Calculated properties

We ran PBE+D3(BJ) on SnNCl (#156) ([1-100] axis strained uniaxially by -2%) and found that its a-axis lattice constant is 3.372 angstrom, its cell parameter along the c axis is 5.545 angstrom, its D_calc is 5.036 g/cc, its avg. NN distance r_NN is 2.255 angstrom, its shortest Cl–neighbor distance in the first coordination shell is 2.620 angstrom and its longest Cl bond length in the first coordination shell is 2.854 angstrom.
We ran RPBE on RuSn2 (#136) and found that its lowest optical phonon frequency at Γ (imaginary shown as negative) is 42.64 cm-1.
We ran LDA on delafossite CuInO2 (#166) and found that its mean atomic volume is 13.3 Å³/atom. When it is measured, the volume is 13.60 Å³/atom (diffraction).
We ran LDA on InSbTe3 (#12) (remark: doubtful: it includes the strain energy of another functional's geometry) and found that its formation enthalpy is -0.12 eV/atom.
We ran revPBE on BaNi2Bi2O (P4/mmm) (remark: doubtful) and found that its electronic DOS in a window of about ±0.2 eV centered on the Fermi energy is 0.668 states/eV per atom.
When a sheet of FeClI is calculated with PBEsol (remark: doubtful), the WF is 5.33 eV.
We ran PBEsol on L12 Pt3Ag (#221) (+1.5% biaxial strain parallel to (110)) and found that its mean atomic volume is 15.5 Å³/atom. In the lab, unstrained Pt3Ag (Pm-3m) shows a volume of 14.83 Å³/atom (diffraction).
When Sn2HfGeN4 (Cm) is calculated with LAK, the hole conductivity effective mass (directional harmonic mean) is 0.580 m0.
When Sb2Sr2CaCu2O8 (I4/mmm) is calculated with PBE+D3(BJ) (remark: without LO-TO splitting), the ω_max(Γ) is 720 cm-1.
We ran MACE-MPA-0 (machine-learned potential) on AuMnP (#189) (remark: without LO-TO splitting) and found that its ω_max(Γ) is 239 cm-1.
We ran GFN1-xTB (tight binding) on W2Mo2Se7Te (P3m1) (+3% biaxial strain in the (0001) plane) and found that its mean atomic volume is 20.2 Å³/atom.
When Cd6S5Se (P3m1) is calculated with PBEsol, the computed bandgap energy is 0.67 eV.
We ran rev-vdW-DF2 on MnFeBr6 (R3) (+3.6% biaxial strain in the (0001) plane, other dimensions held) and found that its net magnetic moment μ is 0.12 μ_B/atom.
When TaVO5 (Pmn21) is calculated with PBE, the lowest optical phonon frequency at Γ (imaginary shown as negative) is 35.06 cm-1.
We ran r²SCAN+rVV10 on Ti2Pd3AlCl2 (#119) and found that its computed bandgap energy is 0.00 eV.
When a sheet of ordered MoS1.5Se0.5 (uniaxially strained by -0.75% along a shortest lattice vector) is calculated with SCAN, the computed smallest valence-to-conduction band gap at the same k-point is 1.703 eV.
We ran r2SCAN on CuO (#186) (remark: doubtful: it includes the strain energy of another functional's geometry) and found that its formation enthalpy is -0.55 eV/atom. Measurements on CuO (tenorite, C2/c) find a formation enthalpy of -157.3 kJ/mol, or -0.8152 eV/atom (298 K).
When TiRuIr2O8 (#47) (-1% biaxial strain parallel to (001)) is calculated with PBE, the electronic DOS in a window of about ±0.4 eV centered on the Fermi energy is 0.517 states/eV per atom, the strain energy is 4.306 meV atom⁻¹ and the mean in-plane stress σ_∥ (positive = tensile) is -6.473 GPa.
We ran HSE06@PBE on ordered W0.25Mo0.75S2 (#187) and found that its computed bandgap energy is 1.27 eV.
We ran PBE+D3(BJ) on TiSnS2Se2 (#12) ([010] axis strained uniaxially by +1%) and found that its longest S bond length in the first coordination shell is 2.621 angstrom and its average lateral strain is -0.366 %.
We ran PET-OMat-S (machine-learned potential) on NiCo2B (#62) (+0.75% biaxial strain parallel to (001)) and found that its mean atomic volume is 9.4 Å³/atom.
When hcp La (P63/mmc) (+3% biaxial strain in the (0001) plane) is calculated with LDA, the perpendicular strain ε_⊥ along the (0001) normal is -2.551 %.
When HgZnSeTe (#160) is calculated with PBE (remark: doubtful), the shear modulus (VRH average) is 13.70 GPa, the Hill-averaged Young's modulus is 36.98 GPa, the elastic stiffness constant C11 is 57.93 GPa, the elastic stiffness constant C12 is 32.17 GPa, the elastic stiffness constant C13 is 28.68 GPa and the elastic stiffness constant C33 is 76.09 GPa.
When Hf2TiN3 (#12) (-3% uniaxial deformation along [001], cell otherwise fixed) is calculated with WC, the computed bandgap energy is 0.00 eV.